Computed values

| crystal | symmetry | system | method | remark | result | measured |
|---|---|---|---|---|---|---|
| Ge5SnN8 | I-4 | - | PET-OMat-S (machine-learned potential) | - | volume 12 Å³/atom | - |
| GeScSb3S7 | P3m1 | -3% uniaxial strain along [0001] | rVV10 | - | energy relative to the unstrained cell 3.301 meV/atom; uniaxial stress, positive in tension -1.493 GPa | - |
| PbSe (lead selenide) | Cmcm | - | GFN1-xTB (tight binding) | doubtful: it relaxed to a cell whose proportions differ from the given one's by over 8% | volume 26 Å³/atom | PbSe (Fm-3m): volume = 28.71 Å³/atom (diffraction) |
| PbMoO5 | Amm2 | on the lattice of SnMoO5 | PBEsol | - | mean distance to the nearest neighbour 1.900 Å; mean distance from the Pb site to its 5 nearest neighbours 2.074 Å | - |
| SnGeTe4 | Cmc21 | - | rev-vdW-DF2 | - | longest distance from Sn to its first shell of neighbours 3.078 Å | - |
| SrZrO3 | Pnma | -1% uniaxial strain along [010] | LDA | - | calculated smallest direct gap 3.695 eV | - |
| zinc-blende ZnS | F-43m | -0.5% biaxial strain in the (001) plane | PBEsol | - | density 4.232 g/cm³; mean distance to the nearest neighbour 2.316 Å; shortest distance from Zn to its first shell of neighbours 2.316 Å; longest distance from Zn to its first shell of neighbours 2.316 Å; strain normal to the (001) plane 0.606 % | unstrained ZnS (blende, F-43m): density = 4.04 g/cm³ (granular) |
| Mo2C | Pbcn | - | r2SCAN | - | calculated band gap 0.0 eV | band gap = 0 eV (alpha-Mo2C, orthorhombic, a metal, no gap) |
| 1T-Li2MnO2 | - | - | LDA | - | volume 9 Å³/atom | volume = 9.38 Å³/atom (diffraction) |
| ZrC | P63mc | - | PBEsol | - | calculated smallest direct gap 0.667 eV | - |
| Sb4Ga4P5As3 | Cm | - | PBE+D4 | doubtful: it includes the strain energy of another functional's geometry | formation energy 0.1 eV/atom | - |
| Ca2H3AsO6 | P-62m | - | GW (G₀W₀@PBE) | - | calculated smallest direct gap 3.052 eV | - |
| Hf2Fe4SnC | P4/mmm | - | PET-OMat-S (machine-learned potential) | - | volume 13 Å³/atom | - |
| SiO2 | Cc | - | HSE06@PBE | - | calculated band gap 7.4 eV | SiO2 (phase not stated): band gap = 9.0 eV (indirect) |
| B2 ScRu | Pm-3m | +1.5% (001) biaxial strain | PBE | - | lowest optical phonon at the zone centre (negative if imaginary) 201.1 cm⁻¹ | - |
| GeBiGaTe4 | I-4m2 | - | r2SCAN | - | density of states within about 0.2 eV of the Fermi level 0.485 states/eV per atom | - |